Simulation summary

[revM11] orthorhombic C₄H₆N₂S₂Sn [Pmmn]: computed band-gap energy = 10.40 eV
[DFT-HSE06] Mg3Cd2BeSe6 [P3m1]: computed band-gap energy = 2.30 eV
[OFR2] tetragonal CaCrRh₂ [P4/mmm]: computed band-gap energy = 0.00 eV
[DFT-r2SCAN] trigonal W₃S₂Se₂Te₂ [P3m1], biaxial ε_∥ = -3%, (0001) plane (remark: doubtful: the gap is so narrow that the bands may be crossed or inverted): computed band-gap energy = 0.05 eV
[DFT-r2SCAN] rhombohedral Li₂CaPbCl₆ [R3], +1.5% [0001] uniaxial strain: computed band-gap energy = 4.57 eV
[r²SCANh] orthorhombic Cd₄SSe₃ [Pmm2]: computed band-gap energy = 1.65 eV
[r²SCAN+D3(BJ)] trigonal Ti₂Pt₃S₃Se₇ [P3m1], under an applied pressure of 1 GPa: computed band-gap energy = 0.00 eV
[OFR2] cubic BaPdZn₃ [Pm3̄m], under an applied pressure of 4 GPa: computed band-gap energy = 0.00 eV
[DSH] GaBN2 [P-6m2], at 3 GPa: computed band-gap energy = 3.20 eV
[DFT (LDA)] rhombohedral Pb₄SrTe₅ [R3̄m], biaxial ε_∥ = +0.8%, (0001) plane: computed band-gap energy = 0.97 eV
[PBEsol+DMFT] tetragonal TiV₂CN₂ [I4/mmm]: computed band-gap energy = 0.00 eV
[HISS+SOC] delafossite GaCuO2 [R-3m]: computed band-gap energy = 3.38 eV [measured: band gap 2.55 eV (powder, optical absorption)]
[GW (G₀W₀@r²SCAN)] triclinic HgGaBr₄ [P1̄]: computed band-gap energy = 4.22 eV
[GW (G₀W₀@r²SCAN)] GaB3N2P2, sheet, -2% uniaxial strain in its plane, at right angles to a shortest lattice vector (remark: doubtful: the cell may not be fully relaxed): computed band-gap energy = 3.29 eV
[DFT-HSE06] trigonal Cd₃Hg₂ZnSe₆ [P3m1], in the Cd₃Hg₂ZnS₆ lattice: computed band-gap energy = 0.98 eV
[DD-r²SCANH+SOC] C7H8O2Se [P-1]: computed band-gap energy = 4.98 eV